Compound, Space group, Case, Theory, Remark, Result, experimental value
Tb2Ir2Ge, C2/c, -, DFT-r2SCAN, -, formation energy -0.97 eV/atom, -
RbHf2Sb3O12, #167, -, DFT-r2SCAN, -, r2SCAN electronic dielectric constant 3.11, -
Fe3Co, #123, (311) face, RPBE, -, E_surf 2.32 J m⁻², -
K2Zn3Se4, Ibam, -, DFT-HSE06, -, computed lowest direct bandgap 3.08 eV, "K2Zn3Se4 (P2/c): band gap = 3.0 eV (powder, diffuse reflectance)"
PdAl, P213, -, "RPA on RPBE's orbitals, for r2SCAN's lowest face", -, RPA surface energy 1.74 J m⁻², -
Cu2SnSe2S, Cmc21, -, r2SCAN+rVV10, -, mass density 5.52 g cm⁻³; formation energy with respect to competing phases 43 meV per atom; E_coh per atom 3.71 eV/atom, -
Ba2Pd3, #63, -, DFT-r2SCAN, -, K_0 45 GPa, -
Zr3InN, #63, (130) face, DFT-r2SCAN, -, work function Φ 3.74 eV, -
Li5Ti3O8, #166, -, DFT-r2SCAN, -, K_0 129 GPa, -
Sc3Rh4Zn, #166, (01-18) face, DFT-r2SCAN, -, E_surf 1.85 J m⁻², -
Ge2As2Se5, #164, -, a fit to the RPA's screening (on r2SCAN's bands), -, range-separation parameter 1.25 Å⁻¹, -
Hg7Cd8WSe8S8, #1, -, r2SCAN+rVV10, -, volume per atom 26.9 Å^3/atom, -
Co3B, Pnma, "double counting: fixed, kelvin: 600", r2SCAN+DMFT at 600 K with a fixed double counting, -, "magnetic-ion character at the poorer band edge in DMFT, set to 0 if gapless or if a wide band determines the gap 0.00 %", -
In2TeSe2, I41md, -, HSEsol, -, volume per atom 34.0 Å^3/atom, -
Fe3TiO8, #71, -, DFT-r2SCAN, -, computed E_gap 0.58 eV, -
CaCu2Si2, I4/mmm, -, DFT-r2SCAN, -, volume per atom 16.0 Å^3/atom, volume = 16.32 Å³/atom (diffraction)
NaTbSi2O6, #2, neutral O vacancy defect (Vac_O), DFT-r2SCAN, 4f moments left out, M_tot(with vacancy) − M_tot(pristine) 0.00 μ_B, -
LuCoSn, #62, (101) face, DFT-r2SCAN, "on (101), N next to Lu, H to Co and Lu", "ΔE‡_diss(NH3*, r²SCAN) 0.69 eV; DFT-r2SCAN transition-state energy for bond cleavage in NH3 -0.511 eV", -
MnCo7, #225, H interstitial (H_i), DFT-r2SCAN, -, H binding energy (one added atom) -0.15 eV; volume change on inserting one H atom 2.3 Å³; ΔM_tot of the cell on adding one H atom -0.14 μ_B; net magnetic moment reduction caused by one added H atom 0.14 μ_B, -
chalcopyrite LiInSe2, -, (110) face, DFT-r2SCAN, -, "r2SCAN E_ads(H2, molecular) -0.09 eV", -
Ho2NiSi3, Fmmm, -, DFT-r2SCAN, -, formation energy -0.91 eV/atom, -
Ca2PdAl3, #8, -, DFT-r2SCAN, -, K_0 59 GPa, -
NbOsSi, Pnma, (012) surface, DFT-r2SCAN, -, E_surf 2.65 J m⁻², -
Tl2Ag2GeTe4, #72, (001) face, r2SCAN+rVV10, -, E_surf 0.30 J m⁻², -